First-principles data

SevenNet-0 (machine-learned potential) predicts that a neutral Ag vacancy in AgReO4 (I41/a) (48-atom cell, from the pure elements) has an E_form of 0.40 eV. MACE-MPA-0 (machine-learned potential) gives FeNiSn2 (P6/mmm, hexagonal) a Voigt–Reuss–Hill shear modulus of 52.34 GPa, a Young's modulus (Voigt–Reuss–Hill average) of 134.7 GPa, an elastic stiffness c11 of 181.4 GPa, an elastic stiffness c12 of 86.73 GPa, an elastic stiffness c13 of 53.71 GPa and an elastic stiffness c33 of 196.0 GPa. GGA-PBEsol gives CoPtPdNi (P4mm, tetragonal) a unit-cell edge length a of 2.659 Å, a unit-cell parameter c of 7.218 Å, a mass per unit volume of 13.64 g/cm^3, an average nearest-neighbour interatomic distance of 2.602 Å and a min. internuclear distance of 2.597 Å. HSE predicts that a chalcopyrite CGSe(110) slab (6.0 Å thick layer) has a conduction band minimum below the vacuum level of 4.41 eV. Measurements on CuGaSe2 (I-42d) find an electron affinity of 4 eV. GGA-PBEsol gives neutral N_i in ordered In0.5Al0.5N (P3m1, trigonal) (36-atom simulation cell) a largest displacement magnitude among host-lattice atoms of 0.723 Å. PET-OMAD-S (machine-learned potential) predicts that CaCu2Pt3 (Cmmm) has a ΔH_f of -0.44 eV/atom. MACE-MPA-0 (machine-learned potential) gives a neutral Nb vacancy (6-fold site) in Ta2Nb2C3 (R3m) (28-atom cell, from the pure elements) an E_form of 4.42 eV. GGA-PBEsol gives Ru (Fm-3m) a density of electronic states g(E) within roughly 0.4 eV on either side of the Fermi level of 1.075 states/eV per atom. HSE06@PBE gives an ordered Ge0.5Si0.5O2(010) slab (P21/c, monoclinic) (6.6 Å thick layer) a conduction band minimum below the vacuum level of 5.22 eV. GGA-PBE predicts that a Ta2CrSi6(001) slab (C222, orthorhombic) (6.5 Å thick layer) (remark: doubtful) has a computed band-gap energy of 0.00 eV. r²SCAN predicts that a Ti4CN3(010) slab (C2/m, monoclinic) (6.0 Å thick layer) has a WF of 3.50 eV. GGA-PBEsol gives an ordered CdS0.5Se0.5(11-20) slab (P3m1, trigonal) (6.4 Å thick layer) a computed min. direct gap of 1.859 eV. HSE06@PBE predicts that a sheet of WSSe (P-3m1) (3 layers) has a computed band-gap energy of 1.24 eV. Measurements on WSSe (P3m1) find an optical gap of 1.89 eV (film, 1 layer, 4 K, reflectance contrast and photoluminescence). DFT-LDA predicts that Ta_Nb (site 1 of 2) in ordered NbW0.5Mo0.5S4 (P3m1, trigonal) (16.7% Ta doping) (remark: doubtful) has a density of electronic states g(E) within roughly 0.4 eV on either side of the Fermi level of 0.348 states/eV per atom. HSE06@PBE predicts that the (110) surface of zinc-blende ZnS (F-43m) (7.7 Å film) has a computed band-gap energy of 3.53 eV. As measured, bulk ZnS (zincblende, F-43m) has a band gap of 3.66 eV (300 K). optB88-vdW gives HfSTe (P3m1, trigonal) a density of electronic states g(E) within roughly 0.4 eV on either side of the Fermi level of 0.134 states/eV per atom. DFT-LDA gives the (11-20) surface of LaNi2Si (R-3m) (8.0 Å film) a density of electronic states g(E) within roughly 0.2 eV on either side of the Fermi level of 0.797 states/eV per atom. GGA-PBE gives a RhCoAl2(110) slab (P4/mmm, tetragonal) (4.2 Å thick layer) a WF of 4.68 eV. MACE-MPA-0 (machine-learned potential) predicts that Zr_Hf (site 3 of 4) in ordered HfS0.5Se0.75Te0.75 (P3m1, trigonal) (1-in-12 replacement) (remark: doubtful: it includes the strain energy of another functional's geometry) has a ΔE_sub of -0.11 eV. PBE+D3(BJ) gives an ε-Ag3Sn(100) slab (7.3 Å thick layer) (remark: doubtful: it includes the strain energy of another functional's geometry) a surface energy of 1.08 J m⁻². DFT-LDA gives the (11-20) surface of B2AsSb (R3m) (5.3 Å film) a WF of 5.49 eV. GGA-PBE gives a Co2ZrSi2(100) slab (I4/mmm, tetragonal) (5.6 Å thick layer) a WF of 4.46 eV. HSE predicts that a sheet of PbI2 has a conduction band minimum below the vacuum level of 3.40 eV. DFT-LDA predicts that a (101) slab of ditantalum silicide (Ta2Si) (I4/mcm, tetragonal) (5.8 Å thick layer) has an average nearest-neighbour interatomic distance of 2.538 Å, a slab thickness between the outermost nuclei of 4.162 Å and a min. internuclear distance of 2.480 Å.